Calculated properties

According to G0W0+BSE, monoclinic C<sub>8</sub>H<sub>18</sub>N<sub>2</sub>O<sub>4</sub> (C2/m, No. 12) (under 2 GPa) has a binding energy E<sub>bind</sub> of the lowest momentum-direct exciton of 3.122 eV and a RI at 589 nm (incl. excitons) of 1.652.
At the M06-HF level, Sc4C3 (I-43d) (+1.5% biaxial strain in the (001) plane) shows a calculated band gap E<sub>g</sub> of 5.2 eV.
According to GGA-PBEsol, hexagonal GeNi<sub>2</sub>Zr (P6<sub>3</sub>/mmc, No. 194) has a volume per atom of 14 A^3/atom.
At the optB88-vdW level, LaOs2Zn2C (P4/mmm) shows a calculated band gap E<sub>g</sub> of 0.0 eV.
At the B3LYP level, tetragonal ClPrS (P4/nmm, No. 129) (shear strain of +2.4% between the [110] and [001] directions) shows a maximum spin magnetic moment on a single atom of 1.912 μB.
At the WC level, monoclinic BCSc<sub>6</sub> (P2/m, No. 10) shows an average DOS within approximately ±0.2 eV of the Fermi level of 1.211 states/eV per atom.
At the GGA-PBEsol level, monoclinic NaO<sub>8</sub>P<sub>3</sub> (C2/m, No. 12) (remark: without LO-TO splitting) shows a highest-frequency Γ mode without LO–TO splitting of 1271 cm⁻¹.
According to CAM-B3LYP, hexagonal LiSe (P6<sub>3</sub>/mmc, No. 194) has a calculated band gap E<sub>g</sub> of 3.9 eV.
According to GGA-PBEsol, MoAs2 (Cmc21) (at 3 GPa) has a volume per atom of 16 A^3/atom. In the lab, MoAs2 (C2) at ambient pressure shows a volume of 16.77 Å³/atom (diffraction).
According to MACE-MPA-0 (machine-learned potential), rhombohedral AuCu<sub>2</sub>GaLu<sub>4</sub> (R-3m, No. 166) has an E<sub>f</sub> of -0.5 eV atom⁻¹.
According to LDA, orthorhombic AgBiCoIn (Pmn2<sub>1</sub>, No. 31) (uniaxially strained by -2.25% along [100], zero transverse strain) has an average DOS within approximately ±0.2 eV of the Fermi level of 0.550 states/eV per atom, a strain energy of 4.241 meV atom⁻¹ and an axial stress under uniaxial loading (tensile positive) of -3.170 GPa.
According to PET-OMAD-S (machine-learned potential), TaTcIrGa (P42/mmc) has a Voigt–Reuss–Hill shear modulus of 107.2 GPa, an isotropic Young's modulus in the Voigt–Reuss–Hill (VRH) scheme of 281.1 GPa, an elastic modulus C<sub>11</sub> of 381.0 GPa, an elastic modulus C<sub>12</sub> of 170.7 GPa, an elastic modulus C<sub>13</sub> of 182.5 GPa and an elastic modulus C<sub>33</sub> of 395.6 GPa.